In the lab, KHF2 (I4/mcm) shows a volume of 13.68 Å³/atom (diffraction). When KHF2 [I4/mcm] is calculated with PET-OMat-S+D3(BJ) (machine-learned potential), the volume is 13.6 Å³ per atom.

When CaZrAl8 [C2/m] is calculated with PET-OMat-S (machine-learned potential), the volume is 19.3 Å³ per atom.